DFT results

According to a learned potential, on a structure that the potential relaxed and DFT didn't, Ir4P10Te3 (C2/m) has a volume by a learned potential, on a structure that it relaxed and DFT didn't of 16.91 Å³ per atom, a formation energy by a learned potential, on a structure that it relaxed and DFT didn't of -0.340 eV per atom and an energy above rivals by a learned potential, on a structure that it relaxed and DFT didn't of 267 meV per atom. As measured, SeO2 (P42/mbc) has a volume of 14.58 Å³/atom (139 K, diffraction) and a formation enthalpy of -225.35 kJ/mol, or -0.77853 eV/atom (298 K). At the a learned potential, on a structure that the potential relaxed and DFT didn't level, selenium dioxide (P4_1) shows a volume by a learned potential, on a structure that it relaxed and DFT didn't of 14.95 Å³ per atom, a formation energy by a learned potential, on a structure that it relaxed and DFT didn't of -0.755 eV per atom and an energy above rivals by a learned potential, on a structure that it relaxed and DFT didn't of 42 meV per atom.